Volume, by material and method

### ErV2Ga4 (I4/mmm)
| source | value | notes |
|---|---|---|
| lab | 16.22 Å³/atom | diffraction |
| DFT (PBE) | 16.31 Å³/atom | calculated |
| r2SCAN meta-GGA | 15.95 Å³/atom | calculated |
| DFT (PBEsol) | 15.71 Å³/atom | calculated |

### Na2UO2(P2O7) (Pna21)
| source | value | notes |
|---|---|---|
| lab | 13.42 Å³/atom | diffraction |
| r2SCAN meta-GGA | 13.42 Å³/atom | calculated |

### C5H4O4 (Cmcm)
| source | value | notes |
|---|---|---|
| lab | 10.39 Å³/atom | 150 K, diffraction |
| r2SCAN+rVV10 | 9.79 Å³/atom | calculated |

### La4MnOSe6 (P63mc)
| source | value | notes |
|---|---|---|
| lab | 24.31 Å³/atom | diffraction |
| r2SCAN meta-GGA | 24.72 Å³/atom | calculated |

### C5H18B9N (P-1)
| source | value | notes |
|---|---|---|
| lab | 9.06 Å³/atom | 160 K, diffraction |
| r2SCAN+rVV10 | 8.57 Å³/atom | calculated |

### ThTe (Pm-3m)
| source | value | notes |
|---|---|---|
| lab | 28.02 Å³/atom | diffraction |
| DFT (PBE) | 28.6 Å³/atom | calculated |
| r2SCAN+rVV10 | 28.43 Å³/atom | calculated |
| r2SCAN meta-GGA | 28.83 Å³/atom | calculated |

### KC3O4N3 (C2/m)
| source | value | notes |
|---|---|---|
| lab | 12.27 Å³/atom | 93 K, diffraction |
| r2SCAN+rVV10 | 11.89 Å³/atom | calculated |
| r2SCAN meta-GGA | 12.59 Å³/atom | calculated |

### Na5P3O10 (C2/c)
| source | value | notes |
|---|---|---|
| lab | 13.08 Å³/atom | diffraction |
| lab | 13.08 Å³/atom | diffraction |
| lab | 13.04 Å³/atom | diffraction |
| r2SCAN+rVV10 | 12.58 Å³/atom | calculated |
| r2SCAN meta-GGA | 12.85 Å³/atom | calculated |